HSEsol gives intermetallic YPdAu4 (#160) a N(E) within ~0.2 eV of E_F of 0.424 states/eV per atom.
DFT (LDA) predicts that HfV2S2Se4 (#156) has a N(E) within ~0.2 eV of E_F of 0.509 states/eV per atom, a spin polarisation in the vicinity of the Fermi level of 34.07 % and a largest local magnetic moment (spin contribution) of 1.046 μ_B.
DFT (LDA) predicts that intermetallic RhCuAl6 (#225) has a cell volume per atom of 14 Å3/atom.
DFT (r2SCAN) gives yttrium rhodium carbide (YRhC2) (#38) (uniaxially strained by -1% along [010]) an a of 3.526 Å, a b-axis lattice constant of 4.619 Å, a lattice parameter c of 6.538 Å, a D_calc of 6.732 g/cm3, an avg. NN distance r_NN of 1.859 Å and a shortest Rh nearest-neighbour distance of 2.059 Å.
hybrid DFT (HSE06) gives Pt5In (P-62m) (+0.8% biaxial strain in the (0001) plane) a computed band gap E_g of 0.0 eV.
DFT (r2SCAN) gives BiSbOSe2 (#36) a D_calc of 6.917 g/cm3, an avg. NN distance r_NN of 2.458 Å, an a of 3.908 Å, a b-axis lattice constant of 16.49 Å, a lattice parameter c of 7.518 Å and an average distance between each Bi atom and its closest neighbour of 2.281 Å.
MACE-MPA-0 (machine-learned potential) gives ordered GaAs0.8Sb0.2 (#8) an isotropic shear modulus μ (Hill approximation) of 29.27 GPa, an E_Hill of 74.90 GPa, a polycrystalline Poisson's ratio ν (Hill average) of 0.279, a theoretical Vickers hardness (H_v, empirical model) of 4.420 GPa, a v_L (polycrystal) of 4.306 km/s and a S-wave velocity of the polycrystalline material of 2.382 km/s.
evGW0@r²SCAN gives ordered Zn0.5Cd0.5Ga2O4 (#12) a computed band gap E_g of 3.0 eV.
HSEsol predicts that ordered Ca4Sn0.5Ge0.5P (#139) has a lowest zone-center optical phonon frequency (negative if imaginary) of 77.70 cm⁻¹.
hybrid DFT (HSE06) gives ordered Ta3.5Nb0.5Pt (#38) a cell volume per atom of 17 Å3/atom.
DFT-PBEsol predicts that FrAgS (Cmcm) has a S-wave velocity of the polycrystalline material of 1.040 km/s and a Debye temperature derived from elastic moduli of 104.2 K.
hybrid DFT (HSE06) predicts that RbBe3ZnPAs2 (Pmm2) has a formation energy per atom of -0.3 eV per atom.
DFT-PBEsol predicts that Ta2VC (P63/mmc) (on the lattice of Ta2AlC) has a net spin moment of 0.2 μ_B/atom.
hybrid DFT (HSE06) predicts that ZnMnF6 (R-3) has a formation energy per atom of -2.5 eV per atom.
DSH gives TeSe3O8 (Ama2) a computed band gap E_g of 5.8 eV.
sX-LDA predicts that CuGeF6 (#2) (ε_biax = -0.5% in the (001) plane) has a computed band gap E_g of 7.6 eV.
HSEsol gives intermetallic RhPt3Zn4 (#123) a cell volume per atom of 14 Å3/atom.
PET-MAD-S 1.6 (machine-learned potential) gives cesium magnesium iodide (Cs2MgI4) (#139) a lowest zone-center optical phonon frequency (negative if imaginary) of 35.67 cm⁻¹.
DFT (r2SCAN) predicts that TaPt2SSe5 (#156) (at a pressure of 3 GPa) has a computed band gap E_g of 0.0 eV.
DFT (r2SCAN) predicts that intermetallic Y2Pt3PdGa2 (#156) has a formation energy per atom of -1.1 eV per atom.
HSE06+D3(BJ) gives ordered ZnSi0.5Ge0.5Se3 (#146) (uniaxially strained by -0.75% along [0001]) a lowest zone-center optical phonon frequency (negative if imaginary) of 40.98 cm⁻¹.
hybrid DFT (HSE06) predicts that CaGe2Zn2 (#139) has a N(E) within ~0.2 eV of E_F of 0.167 states/eV per atom.
DFT (r2SCAN) gives NiCu3 (Pmmm) an a of 2.518 Å, a b-axis lattice constant of 3.517 Å, a lattice parameter c of 5.041 Å, a D_calc of 9.275 g/cm3 and an avg. NN distance r_NN of 2.493 Å.
DFT (r2SCAN) predicts that rock-salt TaC (uniaxially strained by +3% along [111]) has a cell volume per atom of 11 Å3/atom. In the lab, unstrained TaC (Fm-3m) shows a volume of 11.04 Å³/atom (diffraction).